Simulation summary

[PBE0@PBE] cesium strontium iodide [P1, triclinic]: calculated band gap = 5.32 eV
[DFT (PBEsol)] HfNbCN [P2_1/m, monoclinic]: density of states N(E) averaged over approximately E_F ± 0.4 eV = 0.322 states/eV per atom, configurational energy (R3m ordering taken as zero) = -4.924 meV per atom
[r2SCAN meta-GGA] titanium(III) nitride, -1% biaxial strain in the (110) plane: density of states N(E) averaged over approximately E_F ± 0.2 eV = 0.389 states/eV per atom, ⟨v_F⟩ = 7.549 10⁵ m/s
[DFT (PBE)] ilmenite-type magnesium metagermanate [R-3, rhombohedral]: volume per atom = 10.1 Å³ per atom [experimental value: volume = 9.67 Å³/atom (diffraction)]
[rev-vdW-DF2] manganese thiophosphate [C2/m, monoclinic], +1% biaxial strain in the (001) plane: volume per atom = 20.2 Å³ per atom
[mBJ] ScInGa2O6 [P3m1, trigonal] (remark: doubtful): harmonic mean of the directional hole effective masses = 2.207 m_0
[DFT (PBEsol)] LuRuB [P-62m, hexagonal], +2% biaxial strain in the (0001) plane: a-axis lattice constant = 6.687 Å, unit cell dimension c = 3.247 Å, calculated density = 11.37 g/cm3, average nearest-neighbour interatomic distance = 2.470 Å, minimum first-shell coordination distance d_min of Ru = 2.305 Å, maximum distance from Ru to its first-shell neighbors = 2.903 Å
[DFT (PBEsol)] tetragonal zirconium(IV) oxide, +2% uniaxial strain along [110] (remark: without LO-TO splitting): highest phonon wavenumber at q = 0 (without LO–TO splitting) = 636 cm^-1 [experimental value: unstrained ZrO2 (tetragonal, P42/nmc): highest zone-centre phonon = 648 cm⁻¹ (powder, Raman spectroscopy)]
[DFT-LDA] ordered Ga0.5Al0.5Sb [P-4m2, tetragonal]: volume per atom = 28.1 Å³ per atom
[DFT (PBE)] ordered CuS0.5Se0.5 [P-6m2, hexagonal] (remark: without LO-TO splitting): highest phonon wavenumber at q = 0 (without LO–TO splitting) = 208 cm^-1
[MACE-MPA-0 (machine-learned potential)] ordered Hf0.2Zr0.8O2 [R-3m, rhombohedral]: elastic constant C44 = 157.4 GPa, Poisson's ratio from the Hill-averaged bulk and shear moduli = 0.337, longitudinal wave speed c_L in a polycrystal = 7.118 km/s, polycrystalline transverse sound velocity = 3.533 km/s, Debye temperature from elastic wave velocities = 525.7 K
[WC] indium monobismuthide [P4/nmm, tetragonal]: volume per atom = 30.0 Å³ per atom [experimental value: volume = 29.88 Å³/atom (diffraction)]